crystal  space group  system  theory  remark  result  experiment
ordered InGa0.5Al0.5O3  R3  biaxial ε∥ = +2%, (11-20) plane  HSE06@PBE  -  calculated direct gap Eg,dir 3.643 eV  -
Sn2SiC  R3m  -  optB88-vdW  doubtful: it includes the strain energy of another functional's geometry  ΔEf 0.58 eV per atom  -
Mo (molybdenum)  Im-3m  -  DFT (PBEsol)  -  elastic stiffness c44 107.2 GPa; Poisson's ratio from the Hill-averaged bulk and shear moduli 0.305; isotropic aggregate VP 6.593 km/s; shear sound speed (polycrystalline) 3.490 km/s; elastic-constant Debye temperature TD 467.7 K  C44 = 109.2 GPa (bcc, 298 K), Poisson's ratio = 0.32, longitudinal speed of sound = 6.3 km/s (typical value), transverse speed of sound = 3.35 km/s (polycrystal, 295 K), Debye temperature = 375 K (calorimetric, fit at T near theta/2)
Ge2Sb3ScSe4Te4  Cm  -  PET-OMAD-S (machine-learned potential)  -  atomic volume 27.9 Å3/atom  -
ordered In0.5Ga0.5P0.25As0.75  Pm  -  DFT (PBEsol)  -  softest optical mode frequency at q = 0 (negative if unstable) 45.83 cm-1  -
CdSnS2  P4mm  at 2 GPa  RPBE  -  average vF 4.118 10⁵ m/s  -
Pb4S2SeTe  P3m1  -  DFT-LDA  -  effective mass of electrons 0.23 m_0  -
Na3SbS4  I-43m  at 2 GPa  PBEsol+D3(BJ)  -  effective mass of electrons 0.72 m_0  -
Na3SI  R3  on the lattice of Ag3SI  DFT (PBE)  -  elastic stiffness c13 38.68 GPa; elastic stiffness c33 60.92 GPa; elastic stiffness c44 12.46 GPa; Poisson's ratio from the Hill-averaged bulk and shear moduli 0.387; isotropic aggregate VP 4.422 km/s; shear sound speed (polycrystalline) 1.901 km/s  -
BaPtP  P213  +3% uniaxial strain along [111], other dimensions held  vdW-DF-C09  -  electronic density of states near the Fermi level (within about 0.4 eV) 0.406 states/eV per atom  -
Fe5Co6Pt2Ni  P4mm  +3% uniaxial strain along [110]  PET-OMat-S (machine-learned potential)  -  strain energy per atom 5.744 meV/atom; applied uniaxial stress (σ > 0 for tension) 5.202 GPa  -
cubic perovskite lanthanum iron oxide  -  at a pressure of 4 GPa  revPBE  doubtful  magnetic moment per atom 0.61 μB/atom  LaFeO3 (orthorhombic perovskite, Pnma) at ambient pressure: saturation moment per atom = 0.0088 μB (single crystal, in a saturating field, weak ferromagnetic moment of canted antiferromagnet, bulk)
ordered Hf0.5Zr0.5AsP  Pm  uniaxial strain ε = +2.4% along [100]  PET-MAD-S 1.6 (machine-learned potential)  -  strain energy per atom 4.982 meV/atom; applied uniaxial stress (σ > 0 for tension) 3.682 GPa  -
Sn4SiGe5  Imm2  +3% biaxial strain in the (001) plane, other dimensions held  DFT (PBE)  -  calculated band-gap energy 0.00 eV  -
B1 calcium monoselenide  -  -  PBEsol+D3(BJ)  -  atomic volume 24.5 Å3/atom  -
PtPdNi2Si4  Pm  -  PET-OMat-S (machine-learned potential)  -  atomic volume 13.6 Å3/atom  -